Crystal & Symmetry & Case & expt. & Theory & Remark & Result \\
\hline
C$_{2}$Mg & #15 & - & - & GW (G0W0 from PBEsol) & - & calculated minimum direct energy gap 5.067 eV \\
Se$_{3}$W & #113 & - & - & DFT (r2SCAN) & - & density of states within about 0.4 eV of the Fermi energy 0.578 states/eV per atom \\
Ca$_{2}$CrO$_{6}$Ti & #123 & - & - & DFT-PBEsol & - & crystal density 4.223 g/cc; average nearest-neighbor distance 2.036 angstrom; lattice parameter a 3.782 angstrom; c-axis length 7.588 angstrom; mean Cr-site bond distance (CN = 6) 1.882 angstrom \\
B2 NbRu & - & - & a = 3.184 Å (diffraction) & DFT (LDA) & - & crystal density 10.67 g/cc; average nearest-neighbor distance 2.696 angstrom; lattice parameter a 3.114 angstrom; mean Nb-site bond distance (CN = 8) 2.696 angstrom \\
AgAu$_{2}$Sn$_{3}$ & #167 & - & - & DFT-PBE & - & density of states within about 0.4 eV of the Fermi energy 0.375 states/eV per atom \\
ZrO2 & P42/nmc & - & - & DFT (r2SCAN) & doubtful: two programs disagree under PBEsol & directional harmonic mean hole mass ⟨1/m$_{h}$*⟩⁻¹ 1.520 m₀ \\
MoSe$_{8}$W$_{3}$ & #187 & (0001) plane strained biaxially by -1% & - & PBE+D3(BJ) & - & strain along the (0001) plane normal 0.406 % \\
CoFe$_{2}$Ir$_{3}$Pt$_{2}$ & #25 & - & - & DFT-PBEsol & - & mean atomic volume 13.2 Å^3/atom \\